First-principles data

Compound & Symmetry & Case & Functional & Remark & Result & measured \\
\hline
AgCu & Pmmn & - & PBEsol & - & E$_f$ 0.13 eV/atom & - \\
ordered Mg$_{0.5}$Zn$_{0.5}$Se & P$\bar{4}$m2 & +1.5% shear strain between [100] and [001] & r²SCAN & - & κ$_l$,avg (300 K) 14.56 W m-1 K-1; 300 K lattice thermal conductivity (LTC) transverse to the c axis 15.29 W m-1 K-1; lattice thermal conductivity in the c direction at room temperature 13.10 W m-1 K-1; average lattice thermal conductivity of the isotopically pure crystal at room temperature 15.53 W m-1 K-1 & - \\
NaO3 & P21 & - & r²SCAN & - & DOS near E$_F$ (about ±0.2 eV) 1.146 states/eV per atom & - \\
FeIn2Si & P63/mmc & - & WC & - & DOS near E$_F$ (about ±0.2 eV) 0.567 states/eV per atom; spin polarization near E$_F$ 42.68 %; maximum local spin moment 0.952 μ_B & - \\
C$_6$Si$_5$Ta & P3m1 & - & GFN1-xTB (tight binding) & - & softest optical mode frequency at q = 0 (negative if unstable) 63.50 cm^-1 & - \\
PdAu3 & Pmm2 & - & HSE06 & doubtful & DOS near E$_F$ (about ±0.2 eV) 0.295 states/eV per atom; average v$_F$ 9.150 10⁵ m/s & - \\
Sc4AlN5 & I4/m & - & r²SCAN+rVV10 & - & E$_f$ -2.04 eV/atom & - \\
InO$_3$Sb & R3m & at 3 GPa & HSE06 & - & calculated band gap 4.60 eV & - \\
cubic BaFeO$_3$ & - & at 3 GPa & HSE06 & - & calculated band gap 0.00 eV & - \\
tungstenite (S$_2$W) & P6$_3$/mmc & +1.5% uniaxial strain along [11-20] & HSE06+D3(BJ) & - & calculated minimum direct energy gap 2.156 eV & S2W (P63/mmc): smallest direct gap = 1.97 eV (roughly, as the A exciton's energy, at an unstated temperature, by spectroscopic ellipsometry, on exfoliated multilayer flakes) \\
CdHgZn2S4 & Cm & - & MACE-MPA-0+D3(BJ) (machine-learned potential) & - & softest optical mode frequency at q = 0 (negative if unstable) 26.72 cm^-1 & - \\
C$_4$O$_6$ & P2$_1$/c & at 2 GPa & r²SCAN+D3(BJ) & - & longest O bond length in the first coordination shell 1.385 angstrom; relative volume variation -9.219 % & - \\